Simulation summary

* hexagonal MoN2 [P-6m2, hexagonal]: r2SCAN volume 9 Å³ per atom
* ZrRuAl [P-62m]: optB86b-vdW volume 17 Å³ per atom
* hexagonal Zr3Ag2AuAl3 [P-62m, hexagonal]: vdW-DF-cx volume 18 Å³ per atom
* alpha-GeSe [Pnma, orthorhombic], uniaxial strain ε = -1% along [010]: r²SCAN+rVV10 volume 24 Å³ per atom [expt.: unstrained GeSe (Pnma): volume = 22.57 Å³/atom (diffraction)]
* V5RhAl2 [P-4m2]: PBEsol volume 13 Å³ per atom
* cubic ScRu3C [Pm-3m, cubic]: PBEsol volume 13 Å³ per atom
* monoclinic MgCd2AsClI2 [Pm, monoclinic]: PET-MAD-S 1.6 (machine-learned potential) volume 35 Å³ per atom
* Zn2SnTe2Se2 [P2], at 4 GPa: HISS volume 26 Å³ per atom
* Ga4NP3 [Pmm2]: HSEsol volume 17 Å³ per atom
* cubic KCaIrH6 [F-43m, cubic]: r²SCAN+SOC volume 12 Å³ per atom
* orthorhombic La2Au4Zn2GaSn [C222, orthorhombic]: mBEEF volume 21 Å³ per atom
* rhombohedral Ir4P4Te3S [R3, rhombohedral]: r²SCAN0 volume 17 Å³ per atom
* tetragonal CaSc2Au3 [P4/mmm, tetragonal]: r2SCAN volume 21 Å³ per atom
* rhombohedral Sn2SiGe2 [R3m, rhombohedral], under 8 GPa pressure: HSE06 volume 24 Å³ per atom
* AcAgOTe [P4/nmm]: MACE-MPA-0+D3(BJ) (machine-learned potential) volume 22 Å³ per atom
* rhombohedral InGa5AlAs7 [R3m, rhombohedral]: PET-MAD-S 1.6 (machine-learned potential) volume 24 Å³ per atom
* monoclinic Mo3Ni2 [C2/m, monoclinic]: PET-OMat-S (machine-learned potential) volume 14 Å³ per atom
* InGa4PAs4 [R3m]: GFN1-xTB (tight binding) volume 24 Å³ per atom
* tetragonal YRhSi [P4/nmm, tetragonal]: r2SCAN volume 19 Å³ per atom
* Na8Se3O [Pm-3m]: LDA volume 21 Å³ per atom
* monoclinic Ge4C [C2/m, monoclinic]: PET-OMat-S (machine-learned potential) volume 19 Å³ per atom
* TaTiSi [I4/mmm]: r2SCAN volume 16 Å³ per atom
* MgAuGa [F-43m]: HISS volume 20 Å³ per atom [expt.: MgAuGa (P-62m): volume = 17.62 Å³/atom (296 K, diffraction)]
* trigonal Sc2GeSb2Te7 [P-3m1, trigonal], (0001) biaxial strain, ε = +1%: rVV10 volume 32 Å³ per atom